Calculated properties

When unstrained PbZrO3 (Amm2) is measured, the volume is 14.36 Å³/atom (diffraction). When PbZrO3 [Amm2, no. 38] (+2% uniaxial strain along [010]) is calculated with PET-OMat-S (machine-learned potential), the average volume per atom is 15.1 A^3/atom.
When MnFeCo3Ni3 [R-3m, no. 166] (-0.8% biaxial strain in the (0001) plane) is calculated with SevenNet-0 (machine-learned potential), the average volume per atom is 11.0 A^3/atom.
Measurements on Ti (Im-3m) find a volume of 17.68 Å³/atom (298 K, diffraction). When Ti [Im-3m] is calculated with PET-OMat-S (machine-learned potential), the average volume per atom is 17.2 A^3/atom.
As measured, Si3N4 (P63/m) has a volume of 10.42 Å³/atom (diffraction). When beta-Si3N4 [P63/m] (started as P63/m) is calculated with MACE-MPA-0 (machine-learned potential), the average volume per atom is 10.6 A^3/atom.
In the lab, unstrained VC (Fm-3m) shows a volume of 9.14 Å³/atom (diffraction). When WC-type VC (-1% biaxial strain in the (0001) plane) is calculated with MACE-MPA-0 (machine-learned potential), the average volume per atom is 9.3 A^3/atom.
In experiments on unstrained C (Fmmm), the volume is 8.74 Å³/atom (diffraction). When C [Fmmm] (-1% uniaxial strain along [100]) is calculated with rev-vdW-DF2, the average volume per atom is 8.7 A^3/atom.
We ran r²SCAN on Sr2RuO2S2 [Imm2, no. 44] (+2% biaxial strain in the (001) plane) and found that its average volume per atom is 18.8 A^3/atom.
In experiments on unstrained TiN (Fm-3m), the volume is 9.49 Å³/atom (diffraction). We ran LDA on osbornite (TiN) (+3.6% biaxial strain in the (001) plane) and found that its average volume per atom is 9.6 A^3/atom.
We ran rev-vdW-DF2 on Sc2Ge2Te5 [P-3m1, no. 164] (+1.2% biaxial strain in the (0001) plane) and found that its average volume per atom is 29.0 A^3/atom.
Experimentally, unstrained TiO2 (I41/amd) has a volume of 11.37 Å³/atom (298 K, diffraction). We ran CHGNet 0.3.0 (machine-learned potential) on anatase TiO2 [I4_1/amd, no. 141] (+0.75% biaxial strain in the (001) plane) and found that its average volume per atom is 11.8 A^3/atom.
In the lab, Sb (Pm-3m) shows a volume of 31.55 Å³/atom (diffraction). When Sb [Pm-3m] is calculated with revPBE, the average volume per atom is 30.6 A^3/atom.
We ran PBE+D3(BJ) on NbW3S8 [P-6m2] and found that its average volume per atom is 17.7 A^3/atom.
When RbCoF3 [Pm-3m] is calculated with PET-OMat-S (machine-learned potential), the average volume per atom is 14.6 A^3/atom.
When Sc2InN3 [P-3m1, no. 164] is calculated with LDA, the average volume per atom is 11.4 A^3/atom.
When cubic CsSrBr3 [Pm-3m, no. 221] is calculated with CHGNet 0.3.0 (machine-learned potential), the average volume per atom is 44.4 A^3/atom.
When ordered HgBr0.5I0.5 [I4mm, no. 107] is calculated with LDA, the average volume per atom is 30.2 A^3/atom.
In the lab, unstrained NiSi3P4 (I-42m) shows a volume of 17.22 Å³/atom (diffraction). When NiSi3P4 [I-42m, no. 121] (+1.5% uniaxial strain along [110]) is calculated with PET-OMAD-S (machine-learned potential), the average volume per atom is 17.4 A^3/atom.
We ran PBEsol on PbSiGe2 [P3m1, no. 156] (+2% biaxial strain in the (0001) plane) and found that its average volume per atom is 26.7 A^3/atom.
When unstrained Cu2S (P43212) is measured, the volume is 15.02 Å³/atom (diffraction). We ran r²SCAN on Cu2S [P4_32_12, no. 96] (+1% uniaxial strain along [110]) and found that its average volume per atom is 14.6 A^3/atom.
When Fe6GaSi [P4/mmm, no. 123] (at 10 GPa) is calculated with PBEsol, the average volume per atom is 11.0 A^3/atom.
We ran PBE on MnGeO4 [Cmmm] and found that its average volume per atom is 9.6 A^3/atom.
When KBa4Sb3O [I4/mcm, no. 140] (-1.5% biaxial strain in the (010) plane) is calculated with r²SCAN, the average volume per atom is 36.0 A^3/atom.
We ran PET-OMat-S (machine-learned potential) on MnNbP2 [P-3m1, no. 164] and found that its average volume per atom is 14.7 A^3/atom.
We ran PBEsol on BiRu2AsO6 [R3] (+1% biaxial strain in the (0001) plane) and found that its average volume per atom is 11.7 A^3/atom.